Ba2Sr2In3GaAl4 (I4mm, #107)
functional: HSE06
average volume per atom: 29.3 Å³ per atom

ordered Cd0.25Zn0.75Te (P-4m2, #115)
functional: LDA
computed band-gap energy: 1.07 eV

GdPd2In (Immm, #71)
functional: HSE06
average volume per atom: 19.8 Å³ per atom
lab value: GdPd2In (Fm-3m): volume = 19.27 Å³/atom (diffraction)

CaTa2O6 (calcium metatantalate) (P4/mmm, #123)
functional: SevenNet-l3i5 (machine-learned potential)
modulus of rigidity (Hill average): 87.22 GPa
polycrystalline Young's modulus (Hill): 227.9 GPa
elastic constant C11: 409.2 GPa
elastic constant C12: 53.95 GPa
elastic constant C13: 105.1 GPa
elastic constant C33: 423.0 GPa

PCl3 (phosphorus trichloride) (P-1, #2)
functional: r2SCAN-L
m_e*: 1.06 m0

CsKAuBi (Ama2, #40)
functional: HSE06
m_e*: 0.22 m0

LuAsO4 (lutetium arsenate) (I41/a, #88)
functional: r2SCAN+D3(BJ)-ATM
static ε_r: 12.1

Ba2SrPbTe4 (P2/m, #10)
functional: vdW-DF3-opt1
remark: doubtful
m_e*: 0.39 m0

ScGe2TaO6 (Amm2, #38)
functional: r2SCAN
mass per unit volume: 5.798 g/cc
avg. NN distance r_NN: 1.911 Å
cell length a: 7.905 Å
cell length b: 5.837 Å
unit-cell parameter c: 5.799 Å
average Ge-site bond length (3 nearest neighbors): 2.008 Å

AgAu4Sn (F-43m, #216)
functional: HSE06
lowest zone-center optical phonon frequency (negative if imaginary): -45.43 1/cm

thortveitite-type calcium pyroarsenate
functional: evGW0@r2SCAN
computed minimum direct energy gap: 7.190 eV

ordered Mg0.5Cd0.5Se (Cm, #8)
functional: LDA
computed band-gap energy: 1.29 eV

cubic BAs (F-43m), at 3 GPa
functional: PBEsol
average volume per atom: 13.3 Å³ per atom
lab value: BAs (F-43m) at ambient pressure: volume = 13.63 Å³/atom (diffraction)

CsBiS2 (R3m, #160)
functional: vdW-DF2
hole effective mass m_h* harmonically averaged over directions: 1.763 m0

Rb3ClBr2 (P-3m1, #164)
functional: HSE06
average volume per atom: 40.5 Å³ per atom

GeScSbSe (P3m1, #156)
functional: BEEF-vdW
remark: without LO-TO splitting
top zone-centre optical mode: 279 1/cm